Simulation summary

CaI2 in P-3m1, trigonal was studied in HSE06, corrected for spin-orbit coupling, where its calculated minimum vertical gap between the valence and conduction bands equals 5.04 eV.

Within rVV10, Heusler Co2FeGa is found to have a Co spin moment of 1.23 μB and a Fe spin moment of 2.74 μB.

Experiment gives WTe2 (Pmn21) a formation enthalpy of -0.131 eV/atom (single crystal, 298.15 K, fluorine combustion calorimetry). WTe2 in Pmn21 was studied in HSE06+D3, where its formation energy from the elements equals -0.1 eV/atom.

When FeTiO3 (R-3) is measured, the ordered moment is 4 μB (for Fe, approximate, neutron diffraction). Within rVV10, ilmenite FeTiO3 is found to have a Fe spin moment of 3.35 μB.

Experiment gives InBr3 (C2/m) a formation enthalpy of -97.2 kcal/mol, or -1.05 eV/atom (298 K). Within AM05, InBr3 in C2/m, monoclinic (remark: it relaxed far from the starting structure) is found to have a formation energy from the elements of -0.8 eV/atom.

Experiment gives Pb (Fm-3m) a C44 of 14.4 GPa (fcc, single crystal, 298 K). fcc Pb was studied in MS2, where its C33 equals 58.6 GPa, its C44 equals 20.7 GPa and its C66 equals 20.7 GPa.

Experimentally, CdSb (Pbca) has a = 6.47 Å (300 K, on the paper's own axes). CdSb in Pbca, orthorhombic was studied in AM05, where its lattice parameter a equals 6.464 angstrom, its b-axis length equals 8.248 angstrom and its c equals 8.590 angstrom.

In the lab, CuCl (F-43m) shows an electronic permittivity of 3.57 (square of refractive index). Within RPBE, zincblende CuCl in F-43m, cubic is found to have an ε∞ of 4.84.

In the lab, Ba4Ga4SnSe12 (P-421c) shows a band gap of 2.16 eV (tetragonal). Within G₀W₀@r²SCAN, Ba4Ga4SnSe12 in P-421c, tetragonal (based on the r²SCAN-rVV10 crystal structure) is found to have a calculated minimum vertical gap between the valence and conduction bands of 2.92 eV.

Within BLYP, Cr2(SO4)3 in R-3, rhombohedral is found to have a Cr spin moment of 2.39 μB.

Sr3Ga3TaSi2O14 in P321, trigonal was studied in HSE06, where its ε∞ equals 3.09.

Experiment gives Mg2Ge (Fm-3m) a refractive index of 3.73. Within BLYP, cubic Mg2Ge (remark: of the electrons alone, at long wavelengths) is found to have a refractive index n of 4.13 and an optical anisotropy Δn of 0.000.

Measurements on CrN (Fm-3m) find an ordered moment of 2.4 μB (for Cr, in the orthorhombic phase below the Néel point, by neutron diffraction). rocksalt CrN in Fm-3m, cubic was studied in r²SCAN+D3, where its Cr spin moment equals 2.31 μB.

Within rev-vdW-DF2, SrIn2As2 in P63/mmc, hexagonal is found to have a bulk modulus B of 46 GPa.

As measured, CaTa4O11 (P6322) has a band gap of 4.5 eV (optical transmission). Within revTPSS, calciotantite (CaTa4O11) is found to have a calculated Eg of 3.7 eV.

Experiment gives Ni3Al (Pm-3m) a shear modulus of 77.8 GPa (L1_2), a Young's modulus of 203.1 GPa (polycrystal, 298 K), a Poisson's ratio of 0.305 (cubic L12, ceramic, 300 K), a C11 of 230 GPa (L1_2, extrapolated to 0 K) and a C12 of 147.9 GPa (single crystal, 300 K). gamma′-Ni3Al in Pm-3m, cubic was studied in BLYP, where its shear modulus (isotropic average) equals 71.4 GPa, its isotropic modulus of elasticity E equals 186 GPa, its aggregate Poisson's ratio equals 0.305, its C11 equals 217 GPa, its C12 equals 131 GPa and its C13 equals 131 GPa.

Within PBEsol, B2 CoAl is found to have a C33 of 326 GPa, a C44 of 153 GPa and a C66 of 153 GPa.

In experiments on MgMoO4 (C2/m), the volume is 13.23 Å³/atom (293 K, diffraction). Within PBE+U, wolframite-type MgMoO4 is found to have a V/N of 11 Å3/atom.

marcasite FeTe2 in Pnnm, orthorhombic was studied in AM05, where its magnetic moment per atom equals 0.0 μB/atom.

Within MS2, LiH in Fm-3m is found to have a calculated minimum vertical gap between the valence and conduction bands of 3.52 eV.

Measurements on AgAsSe2 (R-3m) find a = 3.915, c = 20.376 Å (diffraction). AgAsSe2 in R-3m was studied in BEEF-vdW, where its lattice parameter a equals 3.955 angstrom and its c equals 20.083 angstrom.

As measured, NbI5 (P-1) has a volume of 37.95 Å³/atom (diffraction). Within MS2, NbI5 in P-1, triclinic is found to have a V/N of 42 Å3/atom.

As measured, CeC2 (I4/mmm) has a = 3.881, c = 6.487 Å (C11_a). tetragonal CeC2 in I4/mmm was studied in r²SCAN+rVV10, where its lattice parameter a equals 3.788 angstrom and its c equals 6.368 angstrom.

In the lab, MgCO3 (R-3c) shows a shear modulus of 69.9 GPa (Brillouin scattering), a Young's modulus of 169.7 GPa (magnesite), a Poisson's ratio of 0.247 (magnesite), a C11 of 259 GPa (ultrasonic), a C12 of 75.6 GPa (ultrasonic) and a C13 of 58.8 GPa (magnesite, 298 K). magnesite (MgCO3) in R-3c, rhombohedral was studied in r²SCAN+rVV10, where its shear modulus (isotropic average) equals 74.0 GPa, its isotropic modulus of elasticity E equals 185 GPa, its aggregate Poisson's ratio equals 0.247, its C11 equals 277 GPa, its C12 equals 78.9 GPa and its C13 equals 64.3 GPa.